First-principles data

Formula	Space group	Case	experiment	Theory	Result
rutile SnO2	P42/mnm	+1% biaxial strain in the (001) plane	SnO2 (P42/mnm): band gap 3.7 eV (n-type)	DFT-PBE	computed energy band gap 0.6 eV
intermetallic MnFeNi	Fmm2	-	MnFeNi (alloy, Fm-3m): shear modulus 76.1 GPa (293 K)	MEAM (force field)	G_VRH 53.76 GPa; E_Hill 145.2 GPa; Hill-averaged Poisson ratio 0.350; longitudinal wave speed cL in a polycrystal 5.406 km/s; S-wave velocity of the polycrystalline material 2.598 km/s; ΘD (elastic) 382.2 K